Calculated properties

compound, space group, case, functional, remark, result, experimental value
BaH₃Rb, #148, -, HSE06 hybrid DFT, -, calculated Eg (direct) 3.87 eV, -
tetragonal diiron boride, -, -, r2SCAN meta-GGA, -, net spin moment 1.55 μ_B/atom, saturation moment per atom = 1.27 μB (extrapolated to 0 K)
CeHSb, #194, -, r2SCAN+rVV10, -, V/N 20.1 A^3/atom, -
rutile SnO2, P42/mnm, -, r2SCAN meta-GGA, -, V/N 12.1 A^3/atom, volume = 11.92 Å³/atom (diffraction)
"solute Cd in host Ag (T = 550 °C, +0.4 GPa applied)", -, -, DFT (PBEsol), positive pressure is hydrostatic tension, relaxation volume of the solute 1.99 Å3; ν0 1.95 THz, -
As₂CaNi₂, #139, "(114) surface plane, nonmagnetic calculation", r2SCAN+rVV10, -, surface energy 1.08 J/m^2, -
Ba₂F₆Ni, #139, -, r2SCAN+U, -, calculated Eg (direct) 5.10 eV, -
MgZrCu2Sn2, P-4m2, -, r2SCAN meta-GGA, -, ΔHf -0.31 eV atom⁻¹, -
"CuAlO2, doped with 10^20.1 cm⁻³ Mg, grown at 650 °C with anion share 1 and copper share 0.5 and 10^−2 bar of hydrogen, annealed at 500 °C", -, -, HSE06 defect energies in mass-action equilibrium, "hydrogen from H2 or its compound with the anion, whichever gives it the lower chemical potential", log10 p (cm^-3) 17.28; log₁₀(solubility/cm⁻³) 18.35; chemical potential excess over saturation 0.467 eV, -
"SnEt2(NMe2)2, 200 °C", -, -, B3LYP-D3(BJ) saddle energies with OrbMol vibrations in transition-state theory, -, log10 of the selectivity toward oxide 6.91, -
+1.5% strained surface with H₃CO–Si(O)(O)–Si(O)(O)–NH₂ dimers, -, -, r2SCAN ΔSCF with a full core hole, -, O 1s chemical shift 0.52 eV; left-atom Si 2p core level shift 2.76 eV, -
Ba₂Br₂CdO₂, #12, -, r2SCAN+rVV10, -, calculated Eg 3.83 eV, -